{"compound": "Ca2 O6 Os1 V1", "space_group": "P21/c", "method": "PBE+U", "largest atomic spin magnetic moment [μB]": 1.850}
{"compound": "Co1 K3 O17 Ti7", "space_group": "Cm", "method": "r²SCAN", "largest atomic spin magnetic moment [μB]": 0.000}
{"compound": "Ag1 F6 Fe2", "space_group": "P42nm", "method": "PBE+U", "largest atomic spin magnetic moment [μB]": 4.400}
{"compound": "CdCl2-type NiCl2", "space_group": "R-3m", "system": "+2% biaxial strain in the (0001) plane, other dimensions held", "method": "rev-vdW-DF2", "largest atomic spin magnetic moment [μB]": 1.430, "E_strain [meV atom⁻¹]": 4.925, "⟨σ∥⟩ (tension positive) [GPa]": 2.362, "measured": "unstrained NiCl2 (R-3m): ordered moment = 2.11 μB (for Ni)"}
{"compound": "V2CrO3F3", "space_group": "P21", "method": "r²SCAN", "largest atomic spin magnetic moment [μB]": 2.960}
{"compound": "Cs2RbV2F9", "space_group": "P63/mmc", "method": "PBE+U", "largest atomic spin magnetic moment [μB]": 1.890}
{"compound": "Fe1 Li2 P2 S6", "space_group": "P312", "system": "biaxially strained by +1.5% in the (0001) plane", "method": "PBEsol+U", "largest atomic spin magnetic moment [μB]": 3.683}
{"compound": "Ba2 Co1 O3", "space_group": "C2/c", "method": "PBE+U", "largest atomic spin magnetic moment [μB]": 2.570}
{"compound": "Mg3MnFe2", "space_group": "Fd-3m", "method": "GGA-PBE", "largest atomic spin magnetic moment [μB]": 2.670}
{"compound": "I2 Ni1", "space_group": "C2/m", "method": "r2SCANh", "largest atomic spin magnetic moment [μB]": 1.532, "measured": "ordered moment = 1.6 μB (for Ni, 4.2 K)"}
{"compound": "Cl3 V1", "system": "two-dimensional (2D) nanosheet", "method": "r²SCAN", "remark": "not the ground state", "largest atomic spin magnetic moment [μB]": 1.893}
{"compound": "Cd1 Mn1 Te2", "space_group": "P3m1", "system": "at p = 1.5 GPa", "method": "GGA-PBE", "largest atomic spin magnetic moment [μB]": 4.146}